Calculated properties

At the PET-OMat-S (machine-learned potential) level, CsCl-type RhIn (ε_biax = -0.8% in the (110) plane) shows a volume of 16.8 Å³/atom. In experiments on unstrained RhIn (Pm-3m), the volume is 16.32 Å³/atom (diffraction). According to HSE12, Y2CuTe in R3m (on the lattice of Y2PdTe) has a calculated VBM–CBM gap of 0.00 eV.